| Compound | Symmetry | Theory | Result | experimental value |
|---|---|---|---|---|
| ZnIn2Se4 | I-4 | PET-OMat-S+D3(BJ) (machine-learned potential) | elastic constant C44 26.89 GPa; Poisson's ratio (Voigt–Reuss–Hill average) 0.269; aggregate compressional wave velocity VP 3.303 km s⁻¹; S-wave velocity of the polycrystalline material 1.857 km s⁻¹; Debye temperature derived from elastic moduli 205.8 K | - |
| InAlGa₂O₆ | #146 | MACE-MPA-0+D3(BJ) (machine-learned potential) | elastic constant C44 78.47 GPa; highest Γ-point phonon frequency of the simulation cell 662.9 cm-1; energy relative to the composition-weighted average of InGa₃O₆ and InAl₃O₆ in their R3 forms 0.326 meV/atom; Poisson's ratio (Voigt–Reuss–Hill average) 0.307; aggregate compressional wave velocity VP 7.149 km s⁻¹; S-wave velocity of the polycrystalline material 3.775 km s⁻¹ | - |
| wurtzite GaP | P63mc | PBEsol | elastic constant C44 42.65 GPa; Poisson's ratio (Voigt–Reuss–Hill average) 0.244; aggregate compressional wave velocity VP 6.096 km s⁻¹; S-wave velocity of the polycrystalline material 3.549 km s⁻¹; Debye temperature derived from elastic moduli 431.1 K | GaP (F-43m): Poisson's ratio 0.31 (single crystal), longitudinal speed of sound 6.32 km/s (298 K), transverse speed of sound 3.75 km/s, Debye temperature 444 K (from the low-temperature elastic constants, on a single crystal) |
| NiCu4 | R-3m | MACE-MPA-0 (machine-learned potential) | elastic constant C44 45.83 GPa; Poisson's ratio (Voigt–Reuss–Hill average) 0.329; aggregate compressional wave velocity VP 4.943 km s⁻¹; S-wave velocity of the polycrystalline material 2.495 km s⁻¹; Debye temperature derived from elastic moduli 366.2 K | - |
| FeCo₂Ni | #123 | MACE-MPA-0 (machine-learned potential) | elastic constant C44 118.2 GPa; Poisson's ratio (Voigt–Reuss–Hill average) 0.303 | - |
| TiSiC₂ | #186 | SevenNet-0 (machine-learned potential) | elastic constant C44 62.62 GPa; Poisson's ratio (Voigt–Reuss–Hill average) 0.342; aggregate compressional wave velocity VP 8.893 km s⁻¹; S-wave velocity of the polycrystalline material 4.359 km s⁻¹; Debye temperature derived from elastic moduli 643.9 K | - |
| BaSrRuO₄ | #107 | MACE-MPA-0 (machine-learned potential) | elastic constant C44 38.99 GPa | - |
| CrFeAs | #129 | MACE-MPA-0 (machine-learned potential) | elastic constant C44 65.05 GPa | - |
| MgCd₂PAs | #156 | PET-OMat-S (machine-learned potential) | elastic constant C44 17.85 GPa | - |
| RuCuAl₄ | #166 | SevenNet-l3i5 (machine-learned potential) | elastic constant C44 18.40 GPa | - |
| Bi₂TeSe | #166 | PET-OMat-S (machine-learned potential) | elastic constant C44 35.19 GPa; Poisson's ratio (Voigt–Reuss–Hill average) 0.356; aggregate compressional wave velocity VP 2.814 km s⁻¹; S-wave velocity of the polycrystalline material 1.332 km s⁻¹; Debye temperature derived from elastic moduli 142.8 K | - |
| TaNbN₂ | #187 | PET-MAD-S 1.6 (machine-learned potential) | elastic constant C44 186.5 GPa | - |
| K₃NaSe₂O₆ | #147 | SevenNet-l3i5 (machine-learned potential) | elastic constant C44 7.29 GPa; highest Γ-point phonon frequency of the simulation cell 794.9 cm-1; Poisson's ratio (Voigt–Reuss–Hill average) 0.346; aggregate compressional wave velocity VP 3.709 km s⁻¹; S-wave velocity of the polycrystalline material 1.798 km s⁻¹; Debye temperature derived from elastic moduli 228.6 K | - |
| VGe₂Sb | #160 | PET-MAD-S 1.6 (machine-learned potential) | elastic constant C44 18.29 GPa | - |
| MoO3 | P6/mmm | PBEsol | elastic constant C44 55.34 GPa | - |
| Co₃PdGeSi₃ | #146 | PET-OMat-S (machine-learned potential) | elastic constant C44 69.83 GPa; Poisson's ratio (Voigt–Reuss–Hill average) 0.325 | - |
| FePt2Ni2 | R-3m | MACE-MPA-0 (machine-learned potential) | elastic constant C44 51.86 GPa; Poisson's ratio (Voigt–Reuss–Hill average) 0.363; aggregate compressional wave velocity VP 4.662 km s⁻¹; S-wave velocity of the polycrystalline material 2.164 km s⁻¹; Debye temperature derived from elastic moduli 305.4 K | - |
| CaMg9Fe2 | P6/mmm | MACE-MPA-0 (machine-learned potential) | elastic constant C44 18.81 GPa; highest Γ-point phonon frequency of the simulation cell 251.2 cm-1; Poisson's ratio (Voigt–Reuss–Hill average) 0.261; aggregate compressional wave velocity VP 5.116 km s⁻¹; S-wave velocity of the polycrystalline material 2.908 km s⁻¹; Debye temperature derived from elastic moduli 345.9 K | - |
| Hf₂RuNi | #123 | MACE-MPA-0 (machine-learned potential) | elastic constant C44 46.01 GPa | - |
| InGaSSe | R3m | PET-MAD-S 1.6+D3(BJ) (machine-learned potential) | elastic constant C44 10.98 GPa | - |
| MgCd₃S₂Te₂ | #160 | PET-OMAD-S (machine-learned potential) | elastic constant C44 12.35 GPa; Poisson's ratio (Voigt–Reuss–Hill average) 0.360; aggregate compressional wave velocity VP 3.670 km s⁻¹; S-wave velocity of the polycrystalline material 1.718 km s⁻¹; Debye temperature derived from elastic moduli 187.8 K | - |
| MnFeTe₂ | #164 | PET-OMat-S (machine-learned potential) | elastic constant C44 44.80 GPa; Poisson's ratio (Voigt–Reuss–Hill average) 0.201; aggregate compressional wave velocity VP 3.714 km s⁻¹; S-wave velocity of the polycrystalline material 2.273 km s⁻¹; Debye temperature derived from elastic moduli 278.2 K | - |
| Y₃Sc₄N₇ | #160 | PET-OMat-S (machine-learned potential) | elastic constant C44 129.1 GPa; Poisson's ratio (Voigt–Reuss–Hill average) 0.200 | - |
| Zn₅S₂Se₂Te | #119 | PET-OMat-S (machine-learned potential) | elastic constant C44 36.80 GPa; Poisson's ratio (Voigt–Reuss–Hill average) 0.291; aggregate compressional wave velocity VP 4.413 km s⁻¹; S-wave velocity of the polycrystalline material 2.397 km s⁻¹; Debye temperature derived from elastic moduli 278.8 K | - |